First-principles data

Task: estimate the r²SCAN+rVV10 result for CdSb4Zn in P41, tetragonal.
Answer: shear elastic modulus 20 GPa and modulus of elasticity 52 GPa

Q: What does QSGW with the vertex give for Be4HfN4 in I4/m, tetragonal?
A: The vertex-corrected QSGW band gap is 1.58 eV and the lowest direct QP bandgap (QSGW incl. vertex correction) is 2.10 eV.

Q: What does HSEsol give for CaO4Sb2 in C2/m, monoclinic?
A: The atomic volume is 16.6 Å^3/atom.

Task: estimate the r²SCAN+U result for Ni4O3(O2) in R-3m.
Answer: theoretical Eg^dir 2.69 eV

Q: What does r²SCAN give for TiTa3Re4 in Im-3m?
A: The shear elastic modulus is 137 GPa and the modulus of elasticity is 354 GPa.

Task: estimate the HSE result for ZrTiO4 (zirconium titanate) in Pca21, orthorhombic.
Answer: formation energy per atom -3.38 eV atom⁻¹
Measurements on ZrTiO4 (orthorhombic alpha-PbO2 type, disordered, Pbcn) find a formation enthalpy of -2015 kJ/mol, or -3.481 eV/atom (powder, 298 K, oxide-melt solution calorimetry with tabulated oxide enthalpies).

Q: What does r²SCAN+rVV10 give for half-Heusler LuPtBi in F-43m?
A: The ρ is 13.44 g cm⁻³, the ΔE vs. competing phases is -169 meV per atom, the atomisation energy per atom is 5.51 eV atom⁻¹ and the density of states at the Fermi level is 0.03 per eV per atom.

Q: What does r²SCAN give for HfN8Zr5 in R-3m, rhombohedral?
A: The ρ is 6.53 g cm⁻³, the ΔE vs. competing phases is 38 meV per atom and the atomisation energy per atom is 7.00 eV atom⁻¹.

Q: What does r²SCAN+rVV10 give for CdCsSmTe3 in Cmcm, orthorhombic?
A: The ρ is 5.69 g cm⁻³ and the ΔE vs. competing phases is -23 meV per atom.
As measured, CdCsSmTe3 (Cmcm) has a density of 5.689 g/cm³ (orthorhombic, X-ray density).

Q: What does HSE give for NaAgTa2N4 in P-3m1?
A: The theoretical E_gap is 2.10 eV.

Q: What does r²SCAN give for the (111) surface of Zr6Ti2Re in C2/m?
A: The electron work function is 3.13 eV.

Q: What does r²SCAN give for Cd2MgO4Sr in Pmn21, orthorhombic?
A: The B0 is 94 GPa.

Task: estimate the AMSET (on r²SCAN's bands) result for MoO3 in P21 (wavelength: 355, thickness: 2000, diameter: 50, bias: 3, gap: HSE06, bands: semilocal).
Answer: electron mobility (μe) in the PD 56.3 cm²/(V s) and hole mobility in the photodiode 7.8 cm²/(V s)

Task: estimate the r²SCAN+rVV10 result for BCdNaSe3 in Cc, monoclinic.
Answer: atomic volume 23.6 Å^3/atom

Q: What does rev-vdW-DF2 give for β-diarsenic tritelluride in R-3m, rhombohedral?
A: The magnetic moment is 0.00 Bohr magnetons per atom.

Q: What does Boltzmann equation in r²SCAN give for beta-YPS in C2/m, monoclinic (temperature: 300)?
A: The r2SCAN BTE lattice thermal conductivity at 300 K, averaged over x, y and z is 8.44 W/m-K, the smallest principal value of the lattice thermal conductivity tensor at 300 K from the Boltzmann transport equation with r²SCAN is 6.35 W/m-K, the highest-to-lowest directional ratio of lattice thermal conductivity κl at 300 K obtained by solving the BTE with r2SCAN force constants is 1.68, the mean relative phonon linewidth at 300 K (BTE, r2SCAN) is 1.86 % and the fraction of the phonon thermal conductivity carried by interband tunneling at 300 K (r2SCAN BTE) is 3.48 %.
Experimentally, it has a thermal conductivity of 6.3 W/(m K) (polycrystal, 295 K, steady-state thermoreflectance).

Q: What does GGA-PBEsol give for AlGa2LaOP4Zn in P3m1, trigonal?
A: The formation energy per atom is -1.02 eV atom⁻¹.

Q: What does HSEsol give for wurtzite zinc telluride?
A: The static relative permittivity is 9.6.
In the lab, ZnTe (cubic, F-43m) shows a static permittivity of 10.4 (300 K).

Q: What does a learned potential, on a structure that the potential relaxed and DFT didn't give for AgHf3MgRh3Sb4 in R3m, rhombohedral?
A: The mean atomic volume of the structure optimised with a machine-learned potential and not with DFT is 20.57 Å^3/atom, the energy of formation ΔEf from a machine-learned interatomic potential at the geometry optimized with that potential rather than DFT is -0.756 eV atom⁻¹ and the machine-learned force field energy above the hull of competing phases (MLFF-optimised geometry, not optimised by DFT) is 107 meV per atom.

Task: estimate the r²SCAN+U result for NbO4V in C2/m, monoclinic.
Answer: formation energy per atom -2.83 eV atom⁻¹

Q: What does r²SCAN give for Mg3N2 in P63/mmc?
A: The ρ is 2.68 g cm⁻³ and the atomisation energy per atom is 3.80 eV atom⁻¹.
As measured, Mg3N2 (Ia-3) has a density of 2.71 g/cm³ (specific gravity) and a cohesive energy of 442.96 kcal/mol (enthalpy of atomisation at 298.15 K).

Q: What does r²SCAN give for Fe3Ni2 in I4/mmm, tetragonal?
A: The formation energy per atom is -0.07 eV atom⁻¹.

Q: What does r²SCAN give for Bi3MgZn2O8 in P-1?
A: The formation energy per atom is -1.51 eV atom⁻¹.

Q: What does r²SCAN+U+rVV10, with HSE06's ε∞ give for rhombohedral bismuth iron oxide in R3c, rhombohedral?
A: The highest Γ-point phonon frequency including LO–TO splitting is 663 cm⁻¹.